HSE06@PBE predicts that a neutral hafnium vacancy in HZO (HfZrO4) in P-4m2 (cell size N_atoms = 24) has a computed widest gap in the density of states around E_F of 3.209 eV, a computed energy gap between occupied and unoccupied states of 1.431 eV, a total magnetic moment per cell of 4 μ_B and a largest atomic spin magnetic moment of 0.409 μ_B.
rev-vdW-DF2 gives a 2D form of MnGeCl6 in R3 (2-layer-thick film) a conduction band minimum below the vacuum level of 5.64 eV.
PBE+D3(BJ) gives a neutral S-on-Bi antisite (next to 3 S) in Bi3Te2S in P-3m1 (36-atom cell, from the pure elements) (remark: doubtful) a defect formation energy of 1.70 eV.
DFT (PBEsol) predicts that the (11-20) surface of CuInSe2 in R3m (4.1 Å film) has a ⟨d_NN⟩ of 2.419 Å, a z_max − z_min of the slab's atomic positions of 2.701 Å and a minimum nearest-neighbour distance of 2.315 Å.
hybrid DFT (HSE06) predicts that the (010) surface of Ge2Sc2Se2Te3 in Cm (8.5 Å film) has a computed minimum direct band gap of 1.684 eV.
DFT (PBEsol) predicts that a neutral aluminum-on-arsenic antisite in zinc blende aluminum arsenide (cell size N_atoms = 32) has a mean radial displacement of the defect's first coordination shell (positive outward) of 0.099 Å and a maximum host-atom displacement of 0.099 Å.
PET-OMat-S (machine-learned potential) gives the (001) face of B1 yttrium monosulfide (5.5 Å thick film) a surface energy γ of 0.48 J m⁻².
DFT (PBE) gives Hf5CN4 in R-3m a DOS near E_F (about ±0.4 eV) of 0.265 states/eV per atom.
PBE+D3(BJ) gives a neutral titanium-on-tellurium antisite (next to 3 Hf) in HfTiTe4 in P-3m1 (cell size N_atoms = 24) a DOS near E_F (about ±0.4 eV) of 0.618 states/eV per atom.
DFT (r2SCAN) predicts that SnSi2N4 in P2_1/m has a minimum nearest-neighbour distance of 1.714 Å.
PBE+D3 predicts that BaSi in Cmcm has a DOS near E_F (about ±0.2 eV) of 0.334 states/eV per atom and an average v_F of 2.875 10⁵ m/s.
DFT (PBE) predicts that the (11-20) face of silver chromium diselenide (AgCrSe2) in R3m (3.8 Å thick film) has a ⟨d_NN⟩ of 2.466 Å, a z_max − z_min of the slab's atomic positions of 2.443 Å and a minimum nearest-neighbour distance of 2.403 Å.
PET-OMat-S (machine-learned potential) gives the neutral niobium self-interstitial in NbSnS3Se in P3m1 (24-atom cell, chemical potentials of the pure elements) (remark: doubtful: it includes the strain energy of another functional's geometry) a defect formation energy of -0.29 eV.
PBE+D3 gives a 2D form of copper(II) selenide (CuSe) in P4/nmm (4-layer-thick film) a DOS near E_F (about ±0.2 eV) of 0.686 states/eV per atom.
SevenNet-l3i5 (machine-learned potential) gives L12-ordered Fe3Pt a cell volume per atom of 13.1 Å^3/atom. Experiment gives it a volume of 12.97 Å³/atom (diffraction).
DFT (PBE) predicts that iodine on the selenium site (next to 3 Hf) in TaHfSe4 in P-6m2 (1-in-16 replacement) (remark: doubtful: it includes the strain energy of another functional's geometry) has a substitutional energy of -0.15 eV.
PET-MAD-S 1.6+D3(BJ) (machine-learned potential) gives a 2D form of HfSSe in P3m1 (4-layer-thick film) an energy of cleavage of 0.35 J m⁻².
DFT (LDA) predicts that antimony on the sulfur site in Au3TaS2Te2 in Cmm2 (-0.8% biaxial strain in the (010) plane (indexed on the ordered cell), 1 in 8) has a computed widest gap in the density of states around E_F of 0.607 eV and a computed energy gap between occupied and unoccupied states of 0.000 eV.
DFT (r2SCAN) predicts that CoNi2B3 in C2/m has a DOS near E_F (about ±0.4 eV) of 0.352 states/eV per atom.
vdW-DF gives a 2D form of tungsten disulfide (WS2) in P6_3/mmc (3-layer-thick film) an IP of 5.56 eV. Experimentally, WS2 (R3m) has an ionisation energy of 5.74 eV (film, 1 layer).
DFT (PBE) gives Si3Ge2Sn in Imm2 an arithmetic mean of the Voigt and Reuss shear moduli of 46.50 GPa, an isotropic Young's modulus in the Voigt–Reuss–Hill (VRH) scheme of 113.5 GPa, a VRH Poisson's ratio of 0.220, an empirically estimated Vickers hardness of 7.021 GPa and a polycrystalline longitudinal elastic wave velocity v_l of 5.663 km/s.
DFT (PBEsol) gives Na3TaNb2O9 in Amm2 an electron effective mass m* of 0.45 m0.
DFT (PBEsol) gives the (110) face of white tin (tin) (10.3 Å thick film) a DOS near E_F (about ±0.2 eV) of 0.533 states/eV per atom.
PET-OMat-S (machine-learned potential) gives RuCuAl4 in P4/nmm a cell volume per atom of 16.5 Å^3/atom.
HSE06@PBE gives the (100) face of t-hafnia (10.8 Å thick film) an IP of 7.06 eV.
revPBE+D3(BJ) predicts that fluorine on the oxygen site (site 1 of 3) in a sheet of PAsO4 (1-in-16 replacement) (remark: doubtful) has an IP of 5.60 eV.
DFT (PBE) predicts that a neutral O vacancy (site 3 of 3) in GeSi2O6 in C2 (36-atom cell) has a mean radial displacement of the defect's first coordination shell (positive outward) of -0.278 Å and a maximum host-atom displacement of 0.596 Å.
SevenNet-0 (machine-learned potential) predicts that LaY3O6 in P3m1 has a heat of formation of -3.49 eV atom⁻¹.
DFT (PBE) predicts that the (11-20) face of CoAg in P-6m2 (4.1 Å thick film) has a net magnetic moment μ of 0.92 μB per atom.
HSE03 gives a 2D form of 3R graphite (carbon) (4-layer-thick film) a computed band-gap energy of 0.00 eV. Experiment gives C (graphene) a band gap of 0.0 eV (monolayer, large-area graphene, zero-gap).
PBE+D3 predicts that a 2D form of SrSbSe3 has a conduction band minimum below the vacuum level of 4.82 eV.
DFT (PBE) gives the (10-10) face of La2Sn in P6_3/mmc (19.7 Å thick film) a surface energy γ of 0.78 J m⁻².